Simulation summary

| Formula | Space group | Case | Theory | Remark | Result | observed |
|---|---|---|---|---|---|---|
| PbSiC2 | Pmm2, orthorhombic | under 0.5 GPa | r²SCAN+rVV10 | doubtful | mean Fermi velocity 7.228 10⁵ m/s | - |
| ordered Hg0.4Zn0.6S | R3m, rhombohedral | -3% [1-100] uniaxial strain | DFT-r2SCAN | - | volume 21.8 Å³ per atom | - |
| GeSc2S2Te2 | Pmm2 | - | DFT-r2SCAN | - | volume 25.3 Å³ per atom | - |
| MnFeGe | Pmmn, orthorhombic | +1.6% equibiaxial strain in (001) | optB88-vdW | - | net moment 1.60 μB per atom | - |
| LaLu5IrSe2 | Amm2 | - | DFT-PBEsol | - | lowest optical phonon at the zone centre (negative if imaginary) 35.29 cm⁻¹ | - |
| Al2SeSCl2 | Pm, monoclinic | +1.2% [010] uniaxial strain | r²SCAN+D4 | - | median energy of the optical transitions 8.075 eV | - |
| TaCo | Pm-3m, cubic | -1% equibiaxial strain in (001) | DFT-PBEsol | not the ground state | density of states within about 0.2 eV of the Fermi level 1.453 states/eV per atom; mean Fermi velocity 2.658 10⁵ m/s; spin polarisation near the Fermi level -11.00 %; largest spin moment on one atom 1.089 μB; magnetocrystalline anisotropy per volume (positive for an easy axis) 3.002 MJ/m³; orbital moment of the most magnetic element 0.088 μB | - |
| Na2FeH4 | Fmmm, orthorhombic | 120° magnetic spiral | DFT (LDA) | - | density of states within about 0.4 eV of the Fermi level 0.611 states/eV per atom; largest spin moment on one atom 0.001 μB; energy relative to the parallel start 43.91 meV per Fe atom | - |
| IrNi6Ag | P4/mmm | - | SevenNet-0 (machine-learned potential) | - | energy of formation 0.12 eV per atom | - |
| ordered Ta0.5Nb0.5Pd2 | Cmmm, orthorhombic | +2% (001) biaxial strain, out-of-plane dimension fixed | DFT-r2SCAN | - | density of states within about 0.2 eV of the Fermi level 0.544 states/eV per atom; mean in-plane stress, positive in tension 9.069 GPa | - |
| AuRhO2 | R-3m, rhombohedral | [1-100]–[0001] shear strain: +1.8% | DFT-HSE06 | - | mean distance to the nearest neighbour 2.043 Å; shortest distance from Au to its first shell of neighbours 2.057 Å; longest distance from Au to its first shell of neighbours 2.057 Å | - |
| Ir4Ni3Ag | P-4m2, tetragonal | in the Co4Ni3Ag lattice | DFT-PBEsol | - | density of states within about 0.2 eV of the Fermi level 0.909 states/eV per atom | - |
| Ti4C2AsSe | P-6m2, hexagonal | - | DFT-r2SCAN | - | energy of formation -1.15 eV per atom | - |
| TaNb10 | C2/m, monoclinic | +1% equibiaxial strain in (001) | DFT-PBEsol | - | volume 17.6 Å³ per atom | - |
| MgAuB4 | P6/mmm | - | DFT-HSE06 | - | density of states within about 0.2 eV of the Fermi level 0.195 states/eV per atom | - |
| BaV4O6 | P4/mmm, tetragonal | in the BaNb4O6 lattice | DFT-r2SCAN | doubtful | density of states within about 0.4 eV of the Fermi level 0.449 states/eV per atom; spin polarisation near the Fermi level 36.25 %; largest spin moment on one atom 1.651 μB | - |
| TaMoCo5Ni | P4/mmm, tetragonal | - | DFT-r2SCAN | - | density of states within about 0.2 eV of the Fermi level 0.366 states/eV per atom; spin polarisation near the Fermi level -45.60 %; largest spin moment on one atom 0.594 μB | - |
| ordered Hf1.5Zr0.5C | Pm, monoclinic | -2% [010] uniaxial strain | SevenNet-l3i5 (machine-learned potential) | - | volume 17.0 Å³ per atom | - |
| ZrMnGe | I4/mmm, tetragonal | +1.5% [001] uniaxial strain | DFT-PBEsol | - | net moment 0.60 μB per atom | - |
| Al2TaNbO8 | Cm | -3% biaxial strain in the (100) plane | DFT-r2SCAN | doubtful | hole mass (harmonic mean over directions) 3.332 m_e | - |
| TiRu3Al5 | Imm2 | at 10 GPa | DFT-r2SCAN | - | density of states within about 0.2 eV of the Fermi level 0.379 states/eV per atom | - |
| C18H10Cl2O2S2 | P-1, triclinic | -2.4% [100] uniaxial strain | rVV10 | - | volume 10.8 Å³ per atom | unstrained C18H10Cl2O2S2 (P-1): volume = 11.20 Å³/atom (130 K, diffraction) |
| β-MgMoO4 | - | +3% [100] uniaxial strain | DFT-r2SCAN | - | mean electron mass 3.26 electron masses | - |
| CoNi | R-3m, rhombohedral | - | PBEsol+SOC | - | calculated band gap 0.00 eV | - |
| CV2 | P-3m1 | - | DFT-HSE06 | - | volume 10.5 Å³ per atom | CV2 (Pbcn): volume = 10.99 Å³/atom (diffraction) |
| ordered Ge0.2Si0.8C | Cm, monoclinic | - | GFN1-xTB (tight binding) | - | volume 11.5 Å³ per atom | - |
| ordered Ba2AlGeAs0.5P0.5 | Pm, monoclinic | - | r²SCANh | - | onset of strong absorption (10 per μm) 1.253 eV; extinction coefficient at 193 nm 1.837 | - |
| D019 MoCo3 | P63/mmc | -0.5% biaxial strain in the (0001) plane | PET-OMat-S (machine-learned potential) | - | volume 11.4 Å³ per atom | unstrained MoCo3 (P63/mmc): volume = 11.69 Å³/atom (diffraction) |
| Mn3Fe3Pt2Ni2 | P4mm, tetragonal | - | HSE03 | - | calculated band gap 0.00 eV | - |
| Ti3Cr3C4 | P3m1, trigonal | - | DFT-PBEsol | - | energy of formation -0.26 eV per atom | - |
| CrAg5 | Cmmm | - | DFT-r2SCAN | doubtful: it includes the strain energy of another functional's geometry | energy of formation 0.12 eV per atom | - |
| α-N | Pa-3, cubic | under 0.5 GPa | DFT (LDA) | - | volume 14.7 Å³ per atom | - |